compound & symmetry & system & functional & volume [Å³/atom] & experimental value \\
\hline
B2 AlIr & - & - & PBE & 13.8 & - \\
zinc-blende BP & F-43m & -3% biaxial strain in the (111) plane & GFN1-xTB (tight binding) & 11.4 & unstrained BP (F-43m): volume 11.68 Å³/atom (diffraction) \\